Computed values

We ran PET-OMat-S (machine-learned potential) on PtPd2NiGe4 in Pm and found that its volume is 16 Å³ per atom.
When YSbTe4 in P-6m2 is calculated with GGA-PBE, the volume is 34 Å³ per atom.
When 3R-MoS2 in R3m is calculated with DFT-LDA, the volume is 17 Å³ per atom. Measurements on it find a volume of 17.68 Å³/atom (diffraction).
We ran GGA-PBEsol on CuIn in Pm-3m and found that its volume is 17 Å³ per atom.
We ran PW91 on FeNi in Pm-3m and found that its volume is 12 Å³ per atom. In the lab, FeNi (P4/mmm) shows a volume of 11.49 Å³/atom (diffraction).
We ran PBE+D3(BJ) on HfTi4Se10 in P-3m1 and found that its volume is 21 Å³ per atom.
We ran PET-OMat-S (machine-learned potential) on Pt6GeSi2 in P-62m ((0001) in-plane biaxial strain of +2%) and found that its volume is 15 Å³ per atom.
When Nb2O5 in Pmmn ((001) in-plane biaxial strain of -1.2%) is calculated with GGA-PBE, the volume is 14 Å³ per atom. Experimentally, unstrained Nb2O5 (C2/c) has a volume of 11.91 Å³/atom (diffraction).
When PbGe2C in P-6m2 is calculated with PW91, the volume is 22 Å³ per atom.
We ran PET-MAD-S 1.6 (machine-learned potential) on AlGa2SbAs2 in P3m1 ((10-10) in-plane biaxial strain of +3%) and found that its volume is 26 Å³ per atom.
We ran GGA-PBEsol on Ag3Au3Sn2 in Pm and found that its volume is 18 Å³ per atom.
We ran GGA-PBEsol on hexagonal NiSe ((0001) in-plane biaxial strain of -1%) and found that its volume is 15 Å³ per atom. As measured, unstrained NiSe (P63/mmc) has a volume of 15.55 Å³/atom (diffraction).
We ran GGA-PBE on Ir2GeSi in Pmn21 and found that its volume is 15 Å³ per atom.
We ran GGA-PBE on HfZr3O8 in P-4m2 (-0.8% uniaxial deformation along [001]) and found that its volume is 11 Å³ per atom.
When α-NaFeO2 is calculated with GGA-PBEsol (remark: not the ground state), the volume is 10 Å³ per atom. In the lab, NaFeO2 (Pna21) shows a volume of 13.60 Å³/atom (diffraction).
When Ga3AsSb2 in P3m1 is calculated with DFT-LDA, the volume is 26 Å³ per atom.
When YAuH2O4 in Pm is calculated with GGA-PBE, the volume is 11 Å³ per atom.
When HfNbCN in R3m (-0.5% uniaxial deformation along [0001]) is calculated with RPBE, the volume is 12 Å³ per atom.
When Ge2SbAlTe5 in P3m1 (ordering with P3m1 symmetry, 10% of pairs unlike) is calculated with rev-vdW-DF2, the volume is 28 Å³ per atom.
We ran PET-MAD-S 1.6 (machine-learned potential) on MoWO6 in P4mm and found that its volume is 14 Å³ per atom.
When Ge3N2P2 in Pm is calculated with GGA-PBE, the volume is 16 Å³ per atom.
When HfZrGe2O8 in I-4 ((001) in-plane biaxial strain of -1%) is calculated with GGA-PBEsol, the volume is 10 Å³ per atom.
When WS2 in P6_3/mmc is calculated with PBE+D3(BJ), the volume is 17 Å³ per atom. As measured, WS2 (P63/mmc) has a volume of 17.68 Å³/atom (diffraction).
We ran rev-vdW-DF2 on MoTe2 in P2_1/m (+0.5% uniaxial deformation along [010]) and found that its volume is 26 Å³ per atom. Experiment gives unstrained MoTe2 (P63/mmc) a volume of 24.96 Å³/atom (diffraction).